LaAgOS (P4/nmm): theory against experiment

Lattice constant c
- calculated, PBE: 9.102 Å
- calculated, PBEsol: 8.848 Å
- calculated, r2SCAN: 9.086 Å
- measured: 9.039 Å (diffraction)
- measured: 9.063 Å (diffraction)